DFT results

HSE06 predicts that orthorhombic In$_{2}$TiO$_{5}$ in Pnma has a computed bandgap energy of 3.74 eV.

r2SCAN gives tetragonal Pt$_{8}$Ga in I4/mmm a computed bandgap energy of 0.00 eV.

r2SCAN predicts that orthorhombic Gd$_{3}$NbO$_{7}$ in Cmcm has a computed bandgap energy of 3.22 eV.

HSE06 predicts that BaCu2GeSe4 in P3121 has a computed bandgap energy of 1.60 eV. Experiment gives it a band gap of 1.88 eV (powder).

HSE06 gives tetragonal Zn$_{3}$BeSe$_{4}$ in I$\bar{4}$2m a computed bandgap energy of 2.91 eV.

HSE06 predicts that monoclinic Ag$_{2}$Al$_{2}$SeS$_{3}$ in C2 has a computed bandgap energy of 2.93 eV.

r2SCAN+rVV10 predicts that orthorhombic MgZn$_{3}$O$_{4}$ in Pmn2$_{1}$ has a computed bandgap energy of 1.91 eV. In experiments on Mg0.25Zn0.75O (alloy, wurtzite, P63mc), the band gap is 3.8 eV (film, 300 K, optical absorption).

r2SCAN gives tetragonal Sr$_{2}$CuMnO$_{3}$S in P4/nmm a computed bandgap energy of 0.00 eV.

HSE06 gives orthorhombic Cu$_{2}$AsS$_{3}$ in Cmc2$_{1}$ a computed bandgap energy of 0.00 eV.

DD-r2SCANH with spin-orbit coupling gives monoclinic BiCdO$_{2}$Cl in P2$_{1}$/m a computed bandgap energy of 4.89 eV.

r2SCAN+rVV10 predicts that tetragonal Y$_{2}$GeO$_{2}$ in I4/mmm has a computed bandgap energy of 0.00 eV.

HSE06 gives CaSi2O5 in Pbam a computed bandgap energy of 7.30 eV.